{"compound": "aragonite (calcium carbonate)", "method": "GGA-PBE", "ρ [g/cm3]": 2.84, "decomposition energy (negative if stable) [meV/atom]": 23, "crystal binding energy relative to isolated atoms [eV atom⁻¹]": 6.08, "observed": "density 2.93 g/cm³ (aragonite, specific gravity); CaCO3 (R-3c): cohesive energy 2850 kJ/mol (standard enthalpy of atomization)"}
{"compound": "MgHf2CN2", "space_group": "P-3m1", "method": "HSE", "magnetic moment per atom [μB/atom]": 0.0}
{"compound": "orthorhombic gallium oxide chloride", "space_group": "Pca21, #29", "method": "HSE06+D3", "calculated VBM–CBM gap [eV]": 4.4}
{"compound": "monoclinic Na3Al2(PO4)3", "space_group": "Cc, #9", "method": "HSE", "magnetic moment per atom [μB/atom]": 0.0}
{"compound": "tetragonal NaMnCrTe2", "space_group": "P-4m2, #115", "method": "r²SCAN", "ρ [g/cm3]": 4.26, "decomposition energy (negative if stable) [meV/atom]": 67, "crystal binding energy relative to isolated atoms [eV atom⁻¹]": 3.08}
{"compound": "monoclinic P3N4H2Br7", "space_group": "Cm, #8", "method": "r²SCAN+D4", "calculated VBM–CBM gap [eV]": 2.9}
{"compound": "hexagonal Ba2RhNbO6", "space_group": "P-6m2, #187", "method": "r²SCAN", "remark": "the crystal is unstable", "ΔE for O2 release [eV per molecule]": 3.76}
{"compound": "trigonal ordered Ge0.5Si1.5MoN4", "space_group": "P3m1, #156", "system": "gap: HSE06, wavelength: 589, thickness: 500", "method": "r²SCAN", "calculated Kane energy parameter of the lowest vertical band-to-band transition [eV]": 0.00}
{"compound": "tetragonal protactinium diantimonide", "space_group": "P4/nmm, #129", "method": "r²SCAN", "formation enthalpy [eV atom⁻¹]": -0.6}
{"compound": "LiYFeH6", "space_group": "F-43m", "method": "HSE", "calculated VBM–CBM gap [eV]": 4.0}
{"compound": "WOsSi3", "space_group": "I4mm", "system": "no spin", "method": "r²SCAN", "cell volume per atom [Å3/atom]": 13}
{"compound": "Li2MnVO4", "space_group": "Pc", "method": "r²SCAN+U", "ρ [g/cm3]": 4.15, "decomposition energy (negative if stable) [meV/atom]": 43}
{"compound": "orthorhombic NpReB4", "space_group": "Cmmm, #65", "method": "r²SCAN", "ρ [g/cm3]": 12.37, "decomposition energy (negative if stable) [meV/atom]": -11, "crystal binding energy relative to isolated atoms [eV atom⁻¹]": 6.69, "DOS(E_F) [per eV per atom]": 0.34}
{"compound": "hexagonal RbVF3", "space_group": "P63/mmc, #194", "method": "r²SCAN+rVV10", "cell volume per atom [Å3/atom]": 15, "observed": "RbVF3 (Pm-3m): volume 14.63 Å³/atom (diffraction)"}
{"compound": "Ag2PdCl6", "space_group": "P-31m", "method": "r²SCAN", "formation enthalpy [eV atom⁻¹]": -0.6}
{"compound": "orthorhombic MgRhF7", "space_group": "Imma, #74", "method": "r²SCAN", "magnetic moment per atom [μB/atom]": 0.0}